Simulation summary

DFT-r2SCAN run on HfZrS4, freestanding sheet finished: calculated largest energy gap near the Fermi level = 1.610 eV, calculated E_gap (HOMO-LUMO) = 1.610 eV
DFT-HSE06 run on SrPd2S4 (P2_1/m), neutral sulfur on the palladium site (SPd) (site 1 of 2), supercell size: 28 atoms finished: calculated largest energy gap near the Fermi level = 1.389 eV, calculated E_gap (HOMO-LUMO) = 1.389 eV
HSE06+D3(BJ) run on Ga8Te4SeS3 (Pm), neutral hydrogen interstitial defect (H_i), supercell size: 32 atoms (remark: doubtful) finished: calculated largest energy gap near the Fermi level = 0.904 eV
r2SCAN+D3(BJ) run on Hf2Zr2VS10 (C2/m) finished: calculated largest energy gap near the Fermi level = 0.282 eV, calculated E_gap (HOMO-LUMO) = 0.282 eV
DFT-HSE06 run on coesite (silica) finished: calculated largest energy gap near the Fermi level = 7.722 eV, calculated E_gap (HOMO-LUMO) = 7.722 eV [lab value: SiO2 (amorphous): band gap = 8.8 eV (photoconductivity threshold taken as the gap)]
DFT-r2SCAN run on cadmium diarsenide (CdAs2) (I4_122), lithium dopant on an arsenic site (LiAs), 1 of 16 replaced finished: calculated largest energy gap near the Fermi level = 0.416 eV, calculated E_gap (HOMO-LUMO) = 0.416 eV [lab value: undoped CdAs2 (I4122): band gap = 0.99 eV (300 K, optical absorption)]
DFT-r2SCAN run on Ag2GaBO4 (I-4), nickel dopant on a silver site (NiAg) (site 2 of 2), 25% Ni substitution finished: calculated largest energy gap near the Fermi level = 0.417 eV, calculated E_gap (HOMO-LUMO) = 0.000 eV
DFT-HSE06 run on Sr2CoB2O6 (C2/m) (remark: not the ground state) finished: calculated largest energy gap near the Fermi level = 4.270 eV, calculated E_gap (HOMO-LUMO) = 4.270 eV, largest local spin magnetic moment μ_spin = 2.711 μ_B [lab value: band gap = 3.5 eV (powder, UV-vis diffuse reflectance)]
revM06 run on strontium dialuminate (SrAl4O7) (C2/c) finished: calculated largest energy gap near the Fermi level = 7.343 eV, calculated E_gap (HOMO-LUMO) = 7.343 eV [lab value: SrAl4O7 (C2/c): optical gap = 5.11 eV (powder, doped with 15% Dy3+, combustion synthesis, UV absorption)]
DD-r2SCANH run on MgMoF5 (C2/c), neutral magnesium on the molybdenum site (MgMo), supercell size: 28 atoms (remark: not the ground state; doubtful) finished: calculated largest energy gap near the Fermi level = 4.016 eV
DFT-HSE06 run on GeBi2Sb2Te7 (P-3m1), neutral tellurium self-interstitial (Te_i), supercell size: 36 atoms finished: calculated largest energy gap near the Fermi level = 0.694 eV, calculated E_gap (HOMO-LUMO) = 0.694 eV
HSEsol run on cinnabar cadmium telluride, tungsten dopant on a cadmium site (WCd), 1 of 12 replaced finished: calculated largest energy gap near the Fermi level = 0.439 eV, calculated E_gap (HOMO-LUMO) = 0.439 eV, total spin moment per cell = 2 μ_B, largest local spin magnetic moment μ_spin = 1.574 μ_B [lab value: undoped CdTe (F-43m): band gap = 1.5 eV (single crystal, 300 K, photoacoustic absorption edge)]
DD-r2SCANH run on CaMgSc4O8 (R3m), titanium dopant on a scandium site (TiSc) (4-fold site), 1 of 16 replaced (remark: doubtful) finished: calculated largest energy gap near the Fermi level = 3.491 eV, calculated E_gap (HOMO-LUMO) = 3.491 eV
vdW-DF-cx run on CsKCd2P2 (P-3m1), neutral cesium on the potassium site (CsK), supercell size: 24 atoms finished: calculated largest energy gap near the Fermi level = 0.406 eV, calculated E_gap (HOMO-LUMO) = 0.406 eV
DFT-HSE06 run on Sc2InN3 (Pmmm), neutral nitrogen vacancy (VN) (site 1 of 4), supercell size: 24 atoms finished: calculated largest energy gap near the Fermi level = 1.001 eV, calculated E_gap (HOMO-LUMO) = 0.000 eV
DFT (LDA) run on ordered Rb0.5K0.5CaSb (P4mm), neutral Rb on the K site, 24-atom cell finished: calculated largest energy gap near the Fermi level = 1.352 eV, calculated E_gap (HOMO-LUMO) = 1.352 eV
DFT-HSE06 run on Rb2NaInI4 (P2/m), Te substituting for I (next to 2 In, 1 Na and 3 Rb), 1 in 16 finished: calculated largest energy gap near the Fermi level = 2.242 eV, calculated E_gap (HOMO-LUMO) = 0.488 eV, total spin moment per cell = 1 μ_B, largest local spin magnetic moment μ_spin = 0.280 μ_B
DFT-r2SCAN run on CuBiIn4Se8 (R3m), neutral selenium vacancy (VSe) (next to 1 Cu and 3 In), supercell size: 28 atoms finished: calculated largest energy gap near the Fermi level = 0.468 eV, calculated E_gap (HOMO-LUMO) = 0.468 eV
SOGGA11-X run on BaSbH (P1) finished: calculated largest energy gap near the Fermi level = 2.466 eV, calculated E_gap (HOMO-LUMO) = 2.466 eV
DFT-HSE06 run on In2S3, As substituting for S (site 3 of 3) in a sheet, 1 in 12 finished: calculated largest energy gap near the Fermi level = 1.524 eV, calculated E_gap (HOMO-LUMO) = 1.524 eV, total spin moment per cell = 1 μ_B, largest local spin magnetic moment μ_spin = 0.396 μ_B
DFT-HSE06 run on Mn2Sn3O8 (C2/m), nitrogen dopant on an oxygen site (NO) (next to 3 Sn), 1 of 16 replaced (remark: doubtful) finished: calculated largest energy gap near the Fermi level = 0.797 eV
DFT-HSE06 run on Rb4KF5 (Immm), neutral potassium self-interstitial (K_i), supercell size: 30 atoms finished: calculated largest energy gap near the Fermi level = 7.420 eV, calculated E_gap (HOMO-LUMO) = 0.000 eV
DFT-HSE06 run on In4Al3P6As (R3m), neutral phosphorus on the indium site (PIn) (site 2 of 4), supercell size: 42 atoms finished: calculated largest energy gap near the Fermi level = 0.617 eV, calculated E_gap (HOMO-LUMO) = 0.617 eV
r2SCAN0 run on Na2AcYSe4 (P2/m), neutral actinium vacancy (VAc), supercell size: 32 atoms finished: calculated largest energy gap near the Fermi level = 2.137 eV, calculated E_gap (HOMO-LUMO) = 0.000 eV, total spin moment per cell = 3 μ_B, largest local spin magnetic moment μ_spin = 0.378 μ_B
HSE06+D3(BJ) run on I (P2/c), neutral H interstitial, 32-atom cell (remark: doubtful) finished: calculated largest energy gap near the Fermi level = 0.721 eV, calculated E_gap (HOMO-LUMO) = 0.721 eV [lab value: undoped I2 (orthorhombic): band gap = 1.3 eV (approximate value)]
HISS run on orthorhombic silicon diselenide, palladium dopant on a silicon site (PdSi), 1 of 16 replaced (remark: doubtful) finished: calculated largest energy gap near the Fermi level = 1.502 eV [lab value: undoped SiSe2 (phase not stated): band gap = 2.4 eV]
HISS run on AuGaSe2 (P42/m), I substituting for Se, 1 in 16 finished: calculated largest energy gap near the Fermi level = 2.745 eV, calculated E_gap (HOMO-LUMO) = 0.669 eV, total spin moment per cell = 1 μ_B, largest local spin magnetic moment μ_spin = 0.150 μ_B
TASK run on HgZn2S2Se (P3m1) finished: calculated largest energy gap near the Fermi level = 1.746 eV, calculated E_gap (HOMO-LUMO) = 1.746 eV
DFT-r2SCAN run on SrMoGeO5 (C2/c), neutral hydrogen interstitial defect (H_i), supercell size: 32 atoms finished: calculated largest energy gap near the Fermi level = 0.307 eV, calculated E_gap (HOMO-LUMO) = 0.307 eV
OFR2 run on BeLa3AlS7 (P6_3), bismuth dopant on a sulfur site (BiS) (site 1 of 3), 1 of 28 replaced finished: calculated largest energy gap near the Fermi level = 1.264 eV, calculated E_gap (HOMO-LUMO) = 0.000 eV
DFT-HSE06 run on zirconium silicate (ZrSiO4) (I4_1/amd), lithium dopant on a zirconium site (LiZr), 1 of 6 replaced finished: calculated largest energy gap near the Fermi level = 5.097 eV, calculated E_gap (HOMO-LUMO) = 0.000 eV, total spin moment per cell = 3 μ_B, largest local spin magnetic moment μ_spin = 0.385 μ_B [lab value: undoped ZrSiO4 (body-centred tetragonal, I41/amd): band gap = 6.5 eV (approximate)]
DD-RSH-CAM run on CdZnS2 (F-43m), neutral sulfur vacancy (VS) (next to 4 Cd), supercell size: 32 atoms finished: calculated largest energy gap near the Fermi level = 2.848 eV, calculated E_gap (HOMO-LUMO) = 2.848 eV